BaNb2O6 (Pbam), (100) surface, 6.1 Å film | hybrid DFT (HSE06) | calculated bandgap energy 3.85 eV; vs measured: bulk BaNb2O6 (C2221): band gap 3.77 eV (powder, diffuse reflectance)
rhombohedral TeSe2 (R-3m), freestanding sheet, 5 monolayers | rVV10 | electron affinity χ 5.59 eV
cubic KTaO3, substitutional Co on the Ta site, substituted fraction x = 1/8 | DFT (PBEsol) (remark: doubtful: the moment doesn't fit the electron count, so bands are partly filled on this k-mesh) | calculated occupied-unoccupied gap 0.000 eV
tolbachite (CuCl2), freestanding sheet, 3 monolayers | rev-vdW-DF2 | density of electronic states g(E) within roughly 0.2 eV on either side of the Fermi level 0.405 states/eV per atom | spin polarization P close to the Fermi level -15.16 % | maximum local spin moment 0.461 μ_B
Al5PSb4 (I-4), neutral Al vacancy (next to 1 P and 3 Sb), 40-atom cell | DFT (r2SCAN) | calculated max. energy gap near EF 1.114 eV | calculated occupied-unoccupied gap 0.000 eV
cubic CdO (Fm-3m), substitutional As on the O site, substituted fraction x = 1/16 | HISS | density of electronic states g(E) within roughly 0.4 eV on either side of the Fermi level 0.219 states/eV per atom
orthorhombic TaAsTe (Immm), (100) face, film 7.1 angstroms in thickness | DFT (r2SCAN) | mean nearest-neighbour distance 2.646 Å | film thickness (nucleus to nucleus) 6.177 Å | minimum interatomic distance 2.358 Å
orthorhombic WMo2VTe8 (Pmm2), substitutional P on the Te site (site 3 of 4), substituted fraction x = 1/16 | rVV10 | density of electronic states g(E) within roughly 0.4 eV on either side of the Fermi level 0.414 states/eV per atom | spin polarization P close to the Fermi level -2.65 % | net spin magnetization integrated over the cell 0.827 μ_B | maximum local spin moment 0.517 μ_B
orthorhombic Al2O3 (Pbcn), substitutional Ge on the O site (site 1 of 2), substituted fraction x = 1/24 | hybrid DFT (HSE06) | calculated max. energy gap near EF 1.810 eV | calculated occupied-unoccupied gap 1.698 eV; vs measured: undoped Al2O3 (phase not stated): band gap 9.0 eV (approximate)
In7AlSb8 (Amm2), neutral In interstitial, 32-atom cell, from the pure elements | DFT (r2SCAN) (remark: doubtful) | formation energy 1.96 eV
AgAuIn4 (I422) | DFT (PBEsol) | mixing energy relative to AgIn2 and AuIn2 in the I4/mcm structure -6.093 meV atom⁻¹
tetragonal Sc4AuGa3 (P4/mmm) | DFT (r2SCAN) | a-axis length 3.370 Å | unit-cell parameter c 13.30 Å
monoclinic Al6AsSb5 (C2), (100) face, film 19.3 angstroms in thickness | HSE12 | valence band maximum below the vacuum level 5.46 eV
antiperovskite Ti3TlC | MACE-MPA-0 (machine-learned potential) | cell volume per atom 15.2 Å3/atom
AuSnSb (P213) | rMS-RPBEl | density of electronic states g(E) within roughly 0.4 eV on either side of the Fermi level 0.368 states/eV per atom
YNi2Zn4, (100) surface slab, with a thickness of about 10 Å, orientation given in the ordered crystal's own axes | DFT (PBEsol) | a-axis length 4.954 Å | lattice parameter b 6.337 Å | mean nearest-neighbour distance 2.478 Å | thickness excluding van der Waals radii 8.791 Å
Zr3AlN (Cmcm) | AM05 (remark: doubtful: it includes the strain energy of another functional's geometry) | formation enthalpy -1.04 eV atom⁻¹
TiNi3Zn2 (P-3m1), (10-10) surface, 10.6 Å film | DFT (r2SCAN) | mean nearest-neighbour distance 2.404 Å | film thickness (nucleus to nucleus) 9.344 Å | minimum interatomic distance 2.255 Å
monoclinic CuAgBiO3 (Pc) | DFT (r2SCAN) | formation enthalpy -0.71 eV atom⁻¹
tetragonal LaYAuZn (P4mm), neutral Au-on-Y antisite defect, cell size N_atoms = 32 | DFT (PBEsol) | density of electronic states g(E) within roughly 0.4 eV on either side of the Fermi level 0.854 states/eV per atom
3R-AgInO2 | DFT (LDA) | calculated max. energy gap near EF 0.261 eV | calculated occupied-unoccupied gap 0.261 eV; vs measured: band gap 1.92 eV (α, delafossite)
AuAgSn2 (P21/m), (010) surface, 4.3 Å film | hybrid DFT (HSE06) (remark: doubtful: it includes the strain energy of another functional's geometry) | specific surface energy 0.51 J/m^2
trigonal CdHg5Se6 (P31m) | DFT (PBEsol) | incompressibility 51 GPa
rhombohedral Ca2Pd3Zn (R-3m), substitutional Sr on the Ca site, substituted fraction x = 1/8 | DFT (LDA) | density of electronic states g(E) within roughly 0.4 eV on either side of the Fermi level 0.334 states/eV per atom
trigonal Ga5AlAsSb5 (P3m1), neutral Ga monovacancy (site 2 of 5), cell size N_atoms = 36 | DFT (r2SCAN) | mean outward relaxation of the nearest neighbours around the defect -0.293 Å | largest displacement of a host atom 0.324 Å
cubic TiMnPtAl (F-43m), substitutional Ag on the Pt site, substituted fraction x = 1/8 | r2SCAN+rVV10 (remark: doubtful: the moment doesn't fit the electron count, so bands are partly filled on this k-mesh) | net spin magnetization integrated over the cell 18.59 μ_B | maximum local spin moment 3.698 μ_B
orthorhombic Ca2Cu4AlGe3 (C222), substitutional Mn on the Cu site (site 3 of 3), substituted fraction x = 1/12 | DFT (r2SCAN) | a-axis length 5.749 Å | lattice parameter b 5.754 Å | unit-cell parameter c 10.47 Å | average of the 5 shortest interatomic distances from the doping site 2.533 Å | relative change in mean atomic volume 1.362 %
monoclinic Cs2CO3 (P21/c), substitutional P on the O site (site 1 of 3), substituted fraction x = 1/12 | MGGAC | net spin magnetization integrated over the cell 1.003 μ_B | maximum local spin moment 0.369 μ_B
orthorhombic VPd4Cu3 (Pmma), substitutional Mo on the vanadium site, substituted fraction x = 1/4 | DFT (r2SCAN) (remark: doubtful: the cells may be in different spin or electronic states, so their differences needn't come from the stated change) | substitutional energy 0.58 eV
Hf3TiTe8 (R-3m), sheet, 1 layer | rVV10 | cleavage energy Ecl 0.38 J/m^2
tetragonal CaMgSb (I4/mmm), substitutional Sc on the Ca site, substituted fraction x = 1/18 | DFT (r2SCAN) | density of electronic states g(E) within roughly 0.4 eV on either side of the Fermi level 0.200 states/eV per atom
ZrNiCu4 (F-43m), neutral Ni-on-Cu antisite, 24-atom cell, from the pure elements | r2SCAN+rVV10 | formation energy -0.15 eV